In the lab, KAuC2N2 (R-3) shows a = 7.28, c = 26.36 Å (diffraction). We ran DFT (PBE) on KAuC2N2 in R-3 and found that its lattice constant a is 7.562 Å and its lattice constant c is 26.30 Å.
We ran DFT (PBE) on Al6P5N in P31m and found that its lattice constant a is 6.495 Å and its lattice constant c is 6.133 Å.